Ta₂Nb₂MoP₅ [#187], uniaxially strained by -1.5% along [11-20] / r²SCAN / lattice constant a: 3.304 Å / lattice constant c: 33.02 Å / density: 8.576 g/cm³ / mean distance to the nearest neighbour: 2.506 Å / shortest distance from Ta to its first shell of neighbours: 2.520 Å / longest distance from Ta to its first shell of neighbours: 2.535 Å
Cu₂HfP₂ [#164], -1.5% (0001) biaxial strain / r²SCAN / lattice constant a: 3.725 Å / lattice constant c: 6.201 Å / density: 8.189 g/cm³ / mean distance to the nearest neighbour: 2.351 Å / shortest distance from P to its first shell of neighbours: 2.278 Å / longest distance from P to its first shell of neighbours: 2.641 Å [experiment: unstrained Cu2HfP2 (P-3m1): a = 3.799, c = 6.16 Å (powder)]
Ni3In [P63/mmc], +3% biaxial strain in the (0001) plane / GGA-PBEsol / lattice constant a: 5.424 Å / lattice constant c: 4.072 Å / density: 9.312 g/cm³ / mean distance to the nearest neighbour: 2.533 Å / shortest distance from Ni to its first shell of neighbours: 2.497 Å / longest distance from Ni to its first shell of neighbours: 2.921 Å [experiment: unstrained Ni3In (DO19, P63/mmc): a = 5.33, c = 4.25 Å]
TiMoS₄ [#187] / r2SCAN+D3(BJ) / lattice constant a: 3.243 Å / lattice constant c: 12.14 Å / density: 4.086 g/cm³ / mean distance to the nearest neighbour: 2.413 Å / shortest distance from Mo to its first shell of neighbours: 2.417 Å / longest distance from Mo to its first shell of neighbours: 2.417 Å
Au₂Cu [#63], +1% (001) biaxial strain / r²SCAN / lattice constant a: 3.687 Å / lattice constant b: 12.49 Å / lattice constant c: 4.110 Å / density: 16.05 g/cm³ / mean distance to the nearest neighbour: 2.711 Å / shortest distance from Au to its first shell of neighbours: 2.703 Å
C₁₀H₁₂N₂O₈S₂ [#2], +2% (001) biaxial strain / HSE06+D3 / lattice constant a: 6.870 Å / lattice constant b: 7.182 Å / lattice constant c: 7.892 Å / density: 1.639 g/cm³ / mean distance to the nearest neighbour: 1.180 Å / shortest distance from H to its first shell of neighbours: 1.039 Å
Ni₂Ag₂Cu₃Al₃ [#8], external pressure of 9 GPa / r²SCAN / lattice constant a: 12.27 Å / lattice constant b: 3.827 Å / lattice constant c: 5.937 Å / density: 7.719 g/cm³ / mean distance to the nearest neighbour: 2.386 Å / shortest distance from Cu to its first shell of neighbours: 2.294 Å
NiRh₇Pd₂ [#5], +0.8% (001) biaxial strain / GGA-PBEsol / lattice constant a: 4.653 Å / lattice constant b: 13.47 Å / lattice constant c: 4.601 Å / density: 12.12 g/cm³ / mean distance to the nearest neighbour: 2.630 Å / shortest distance from Ni to its first shell of neighbours: 2.621 Å
MgCd2Zn2O5 [F222] / r²SCAN / lattice constant a: 4.726 Å / lattice constant b: 4.732 Å / lattice constant c: 24.20 Å / density: 5.644 g/cm³ / mean distance to the nearest neighbour: 2.025 Å
TaPt₂Se₃Te₃ [#8], external pressure of 4 GPa / r2SCAN+D3(BJ) / lattice constant a: 18.83 Å / lattice constant b: 3.731 Å / lattice constant c: 5.797 Å / density: 9.714 g/cm³ / mean distance to the nearest neighbour: 2.554 Å / shortest distance from Ta to its first shell of neighbours: 2.450 Å
Sc₂ZrTaN₄ [#10] / r²SCAN / lattice constant a: 5.484 Å / lattice constant b: 3.163 Å / lattice constant c: 5.523 Å / density: 7.678 g/cm³ / mean distance to the nearest neighbour: 2.227 Å / β of the conventional cell: 109.3 °
Al₃AuO₆ [#2], external pressure of 4 GPa / HSE / lattice constant a: 2.943 Å / lattice constant b: 5.013 Å / lattice constant c: 6.867 Å / density: 6.329 g/cm³ / mean distance to the nearest neighbour: 1.819 Å / shortest distance from Au to its first shell of neighbours: 1.950 Å
SrLu₂HfO₆ [#148], -2% (0001) biaxial strain / HSE / lattice constant a: 5.752 Å / lattice constant c: 15.23 Å / density: 8.129 g/cm³ / mean distance to the nearest neighbour: 2.132 Å / shortest distance from Sr to its first shell of neighbours: 2.470 Å / longest distance from Sr to its first shell of neighbours: 2.470 Å
HfTi₃SiC₂ [#63] / r²SCAN / lattice constant a: 3.181 Å / lattice constant b: 10.45 Å / lattice constant c: 11.27 Å / density: 6.634 g/cm³ / mean distance to the nearest neighbour: 2.208 Å
ZrSnPt₃Se₁₀ [#156] / r2SCAN+D3(BJ) / lattice constant a: 3.755 Å / lattice constant c: 28.02 Å / density: 7.691 g/cm³ / mean distance to the nearest neighbour: 2.586 Å / shortest distance from Zr to its first shell of neighbours: 2.682 Å / longest distance from Zr to its first shell of neighbours: 2.688 Å
MnCoGa [#107] / GGA-PBEsol / lattice constant a: 2.959 Å / lattice constant c: 8.284 Å / density: 8.404 g/cm³ / mean distance to the nearest neighbour: 2.476 Å
Ti₂Ni₃ [#63] / r²SCAN / lattice constant a: 13.27 Å / lattice constant b: 4.426 Å / lattice constant c: 4.304 Å / density: 7.145 g/cm³ / mean distance to the nearest neighbour: 2.448 Å / shortest distance from Ni to its first shell of neighbours: 2.422 Å
Mg₂Hg₂ZnTe₅ [#160] / HSE / lattice constant a: 4.557 Å / lattice constant c: 55.76 Å / density: 5.728 g/cm³ / mean distance to the nearest neighbour: 2.770 Å
MgCd3Te4 [I-42m], -0.75% biaxial strain in the (110) plane / HSE / lattice constant a: 6.532 Å / lattice constant c: 12.98 Å / density: 5.229 g/cm³ / mean distance to the nearest neighbour: 2.803 Å / shortest distance from Cd to its first shell of neighbours: 2.831 Å / longest distance from Cd to its first shell of neighbours: 2.839 Å
Sr₂Pd₄As₃ [#119], +0.5% (001) biaxial strain / r²SCAN / lattice constant a: 4.359 Å / lattice constant c: 19.86 Å / density: 7.265 g/cm³ / mean distance to the nearest neighbour: 2.659 Å / shortest distance from Sr to its first shell of neighbours: 3.256 Å / longest distance from Sr to its first shell of neighbours: 3.479 Å
Si₂C₃ [#160] / r2SCAN+rVV10 / lattice constant a: 2.806 Å / lattice constant c: 42.61 Å / density: 3.162 g/cm³ / mean distance to the nearest neighbour: 1.730 Å / shortest distance from C to its first shell of neighbours: 1.543 Å / longest distance from C to its first shell of neighbours: 1.891 Å
Ti₂TaMoC₃ [#2], -1% (010) biaxial strain / r²SCAN / lattice constant a: 5.275 Å / lattice constant b: 6.159 Å / lattice constant c: 6.094 Å / density: 8.358 g/cm³ / mean distance to the nearest neighbour: 2.100 Å / shortest distance from C to its first shell of neighbours: 2.080 Å
ZnHg2SSe2 [P3m1], at 6 GPa / r²SCAN / lattice constant a: 3.797 Å / lattice constant c: 9.519 Å / density: 9.172 g/cm³ / mean distance to the nearest neighbour: 2.666 Å / shortest distance from Hg to its first shell of neighbours: 2.746 Å / longest distance from Hg to its first shell of neighbours: 2.798 Å
RuRh₈ [#139], -2% (001) biaxial strain / r²SCAN / lattice constant a: 7.908 Å / lattice constant c: 3.867 Å / density: 12.69 g/cm³ / mean distance to the nearest neighbour: 2.611 Å / shortest distance from Rh to its first shell of neighbours: 2.602 Å / longest distance from Rh to its first shell of neighbours: 2.720 Å